Within r2SCAN, ZnNi3O4 [Pm-3n] is found to have an average volume per atom of 9.3 Å³/atom.

Ru3PtAl4 [Pmmm] was studied in PBEsol, where its calculated energy gap equals 0.00 eV.

Within rVV10, copper cobalt selenide (CuCoSe2) [#115] (remark: not the ground state) is found to have a density ρ of 5.924 g/cm^3, a nearest-neighbor distance averaged over all atoms of 2.419 angstrom, an a of 3.815 angstrom, a unit-cell edge length c of 5.400 angstrom and a Cu-site bond length averaged over the 8 nearest neighbours of 2.558 angstrom.

W2NbS5Te [#156] was studied in r²SCAN+D3(BJ), where its C33 equals 54.59 GPa, its C44 equals 14.40 GPa and its ν_VRH equals 0.234.

Hf3S5Se [Cm] (+2.25% shear strain between [010] and [100]) was studied in PBEsol0, where its calculated energy gap equals 2.23 eV. When unstrained Hf3S5Se (alloy, P-3m1) is measured, the band gap is 1.73 eV (300 K, optical absorption edge).

Within rVV10, C4H6N6O3 [#15] is found to have an average volume per atom of 9.5 Å³/atom. In the lab, it shows a volume of 9.76 Å³/atom (100 K, diffraction).

ordered Mg0.25Zn0.75S0.5Se0.5 [#160] was studied in r2SCAN, where its calculated energy gap equals 2.17 eV.

Ti5GeSi2 [I4/mcm] was studied in PBEsol, where its formation enthalpy equals -0.78 eV atom⁻¹.